DFT results

Calculations on the (100) surface of Pb3S2Se (space group Immm) (8.4 Å film) with LDA yield an electron affinity χ of 3.7 eV.
With LDA (VWN), we obtain for a (0001) film of CoCu$_4$ (approx. thickness: 10 Å, orientation: {111} (parent cubic basis), substitution: Fe for outermost Cu) a magnetic moment of 1.3 μB/atom.
In experiments on Pb2FeTaO6 (alloy, R3m), the ordered moment is 3.08 μB (for Fe, 10 K, neutron powder diffraction). Calculations on tetragonal lead ferrotantalate (space group I4/m, No. 87) with rMS-RPBEl (remark: not the ground state) yield a largest single-site spin moment (m$_{max}$) of 4.121 μB.
With PBEsol+D3(BJ), we obtain for the (110) facet of antifluorite dilithium sulfide (thickness t = 4.0 Å) an electron affinity χ of 1.8 eV.
Calculations on orthorhombic Ga$_4$PAs$_2$Sb (space group Amm2, No. 38) with AM05 (remark: doubtful: the k-points may have missed a band edge, or a crossing of bands) yield a calculated gap between the highest occupied and lowest unoccupied levels of 0.066 eV.
Calculations on the (001) surface of NaCrF6 (space group Fm-3m) (8.1 Å film) with r2SCAN yield a magnetic moment of 0.1 μB/atom.
Calculations on tetragonal AgCuSn (space group I4/mmm, No. 139) with BEEF-vdW yield a calculated E$_g$ of 0.0 eV.
Calculations on the Bi$_{\mathrm{Sb}}$ defect (9-fold site) in hexagonal BaPd$_6$Sb$_4$ (space group P$\bar{6}$m2, No. 187) (1 out of 12) with OFR2 (remark: doubtful: it includes the strain energy of another functional's geometry) yield an energy of substitution of 0.6 eV.
With MACE-MPA-0 (machine-learned potential), we obtain for hexagonal Mn$_4$ZnN$_3$ (space group P6$_3$/mmc, No. 194) a bulk modulus K of 124 GPa.
With EAM (force field), we obtain for the (110) facet of tetragonal Ti$_2$Fe (space group I4/mmm, No. 139) (thickness t = 12.5 Å) a surface energy γ of 1.6 J m-2.
Calculations on the (100) surface of BaAuZnGa2 (space group I-4m2) (9.2 Å film) with PBEsol yield a calculated E$_g$ of 0.0 eV.
Calculations on rhombohedral Ir$_6$TeS$_3$ (space group R3, No. 146) with PBEsol yield a near-Fermi-level density of states (DOS, window half-width ≈ 0.4 eV) of 0.725 states/eV per atom.
With r2SCAN+rVV10, we obtain for the Al$_{\mathrm{Ga}}$ defect (site 2 of 2) in tetragonal VGa$_3$ (space group I4/mmm, No. 139) (1 out of 27) an energy of substitution of -0.3 eV.
With r2SCAN, we obtain for a neutral Sc vacancy (14-fold site) in Sc4PdGa3 (space group P4/mmm) (32-atom cell) a near-Fermi-level density of states (DOS, window half-width ≈ 0.4 eV) of 0.525 states/eV per atom.
Calculations on the (110) surface of Mo2RuCu (space group P4mm) (6.7 Å film) with optB88-vdW (remark: doubtful: it includes the strain energy of another functional's geometry) yield a surface energy γ of 2.4 J m-2.
Calculations on LuMoN3 (space group R3c) with vdW-DF-cx (remark: doubtful) yield a hole effective mass (harmonic mean over directions) of 1.744 m₀.
With SevenNet-l3i5 (machine-learned potential), we obtain for rhombohedral Ca$_4$RuO$_6$ (space group R$\bar{3}$c, No. 167) a cell volume per atom of 13 A^3/atom.
Calculations on a sheet of monoclinic PbCdBr$_2$I$_2$ (space group C2/m, No. 12) (4L) with r2SCAN+rVV10 yield an ionisation energy of 6.7 eV.
With PBEsol, we obtain for the Y$_{\mathrm{W}}$ defect in D019 WIr$_3$ (space group P6$_3$/mmc, No. 194) (25% Y substitution) a near-Fermi-level density of states (DOS, window half-width ≈ 0.4 eV) of 0.457 states/eV per atom.
With r2SCAN, we obtain for the (10-10) surface of Y3CoAl3Sn2 (space group P-62m) (18.6 Å film) a work function Φ of 3.6 eV.
With r2SCAN, we obtain for Sb substituting for Zn in Cd3ZnSSe3 (space group Amm2) (1 in 4) an energy of substitution of 3.1 eV.
With LDA, we obtain for the (010) facet of orthorhombic iron tetraboride (space group Pnnm, No. 58) (thickness t = 5.3 Å) a magnetic moment of 0.1 μB/atom.
With SevenNet-0 (machine-learned potential), we obtain for a neutral Rh vacancy in a sheet of RhTeBr (36-atom cell, from the pure elements) (remark: doubtful) a ΔE$_f$ of 1.0 eV.
Calculations on the (110) facet of tetragonal CoPt (space group I4$_1$/amd, No. 141) (thickness t = 9.2 Å) with r2SCAN yield a work function Φ of 4.8 eV.